Simulation summary

crystal & space group & system & theory & remark & result & measured \\
\hline
iron indium nitride Fe₆In₂N & Fm3̄m, no. 225 & - & v2-sregTM & - & largest local spin magnetic moment μ_spin 2.041 μB & - \\
magnesium tin telluride Mg₂SnTe₃ & P3̄m1, no. 164 & - & r2SCAN & doubtful: the gap is so narrow that the bands may be crossed or inverted & computed VBM–CBM gap 0.06 eV & - \\
TlHBr₂ & I4/mcm, no. 140 & +3% shear, axes [110] and [001] & HSEsol & - & computed lowest direct bandgap 3.311 eV; harmonic mean of the directional hole effective masses 0.595 m₀ & - \\
TaSi₂C₃ & P3m1, no. 156 & under 6 GPa & PBEsol & - & D(E) averaged from about 0.4 eV below to about 0.4 eV above E_F 0.210 states/eV per atom & - \\
Mg₆Zn₃HgS₂Te₈ & Cm, no. 8 & ε_biax = +2% in the (100) plane & HSE06 & - & computed VBM–CBM gap 1.75 eV & - \\
NaAgTlPO₄ & I4̄, no. 82 & - & LDA & - & harmonic mean of the directional hole effective masses 2.063 m₀ & - \\
Sn4Se5 & I4/m & +4.5% shear strain between [100] and [001] & revTPSS & - & D(E) averaged from about 0.2 eV below to about 0.2 eV above E_F 0.497 states/eV per atom & - \\
rubidium strontium tin selenide Rb₂SrSn₂Se₄ & C2/m, no. 12 & - & HSE06 & - & formation energy per atom -1.15 eV per atom & - \\
C7H5IO2 & P21 & - & r2SCAN+D3(BJ) & - & formation energy per atom -0.23 eV per atom & - \\
aluminum bismuth oxide AlBiO₃ & C2/m, no. 12 & ε_biax = +1% in the (001) plane & PBEsol & doubtful & harmonic mean of the directional hole effective masses 2.322 m₀ & - \\
NiPtSn₈ intermetallic & C222, no. 21 & - & HSE06 & - & D(E) averaged from about 0.2 eV below to about 0.2 eV above E_F 0.302 states/eV per atom & - \\
Pt₂CuAl₄ intermetallic & I4/mmm, no. 139 & - & HSE06 & - & computed VBM–CBM gap 0.00 eV & - \\
BaAg₂SiSe₂Te₂ & Fmm2, no. 42 & ε = +3% along [001], all other strain components zero & HSE06 & - & computed lowest direct bandgap 1.618 eV; energy difference ΔE with respect to the unstrained lattice 2.699 meV/atom; uniaxial stress (tension positive) 1.008 GPa & - \\
beta-HgS & F-43m & +1.5% biaxial strain in the (001) plane & MACE-MPA-0 (machine-learned potential) & - & energy difference ΔE with respect to the unstrained lattice 1.394 meV/atom; direction-averaged in-plane stress σ_ip (positive for tension) 0.551 GPa & - \\
SnSeO₅ & C2/c, no. 15 & - & r2SCAN & - & computed VBM–CBM gap 2.47 eV & - \\
C₄H₆N₆O₃ & C2/c, no. 15 & under 3 GPa & HSE06+D3 & - & average volume per atom 8.3 Å³/atom & C4H6N6O3 (C2/c) at ambient pressure: volume = 9.76 Å³/atom (100 K, diffraction) \\
Al₃NbMo₄ intermetallic & P4/mmm, no. 123 & - & PBEsol & - & average volume per atom 15.5 Å³/atom & - \\
Hf4Ti2SiGe3 & Amm2 & -2.4% uniaxial strain along [100] & PBEsol & - & computed VBM–CBM gap 0.00 eV & - \\
Sc2O3 & R-3c & - & GW (G0W0@PBE) & - & computed VBM–CBM gap 6.39 eV & Sc2O3 (Ia-3): band gap = 5.7 eV \\
EuFCl & P4/nmm, no. 129 & +2% uniaxial deformation along [001] & r2SCAN & - & magnetization M 2.33 Bohr magnetons per atom & - \\
cesium strontium phosphide CsSrP & P4/nmm, no. 129 & - & HSE06 & - & formation energy per atom -0.79 eV per atom & - \\
Be3ZnS3Te & Pm & - & MACE-MPA-0 (machine-learned potential) & without LO-TO splitting & maximum zone-center phonon frequency (no LO-TO splitting) 492 cm-1 & - \\
stillwellite-type calcium borophosphate & - & - & PBEsol & - & electron effective mass m* 0.52 m₀ & - \\
Sr₂Ir intermetallic & I4/mcm, no. 140 & - & HSE12s+SOC & - & average volume per atom 30.2 Å³/atom & - \\
barium copper chromium arsenide BaCuCrAs₂ & I4̄m2, no. 119 & parallel magnetic moments & WC & - & D(E) averaged from about 0.4 eV below to about 0.4 eV above E_F 0.483 states/eV per atom; spin polarization ratio near the Fermi energy 73.20 %; largest local spin magnetic moment μ_spin 2.686 μB & - \\
NbW₇ intermetallic & P4/mmm, no. 123 & +2.4% uniaxial deformation along [110] & r2SCAN & - & average volume per atom 16.3 Å³/atom & - \\
Na₂TcFCl₅ & I4mm, no. 107 & - & PBEsol & - & D(E) averaged from about 0.2 eV below to about 0.2 eV above E_F 1.067 states/eV per atom & - \\
Hg₂Cd₄S₃Se₃ & P3m1, no. 156 & ε_biax = +1.6% in the (0001) plane & B3LYP & - & computed lowest direct bandgap 1.202 eV & - \\
Ag₂CuIn intermetallic & P4/mmm, no. 123 & - & MGGAC & - & computed VBM–CBM gap 0.00 eV & - \\
BaYMn2O6 & P4/mmm & - & PBEsol & - & K_0 180 GPa & - \\
In3Ga3N2As4 & P3m1 & - & PET-MAD-S 1.6 (machine-learned potential) & - & modulus of rigidity (Hill average) 39.39 GPa; VRH-averaged elastic modulus E 101.1 GPa; C11 133.7 GPa; C12 49.25 GPa; C13 44.78 GPa; C33 154.0 GPa & - \\
ThCr2Ge2 & I4/mmm & - & MACE-MPA-0 (machine-learned potential) & - & minimum optical phonon frequency ω_min at the Γ point (imaginary modes negative) 57.14 cm-1 & - \\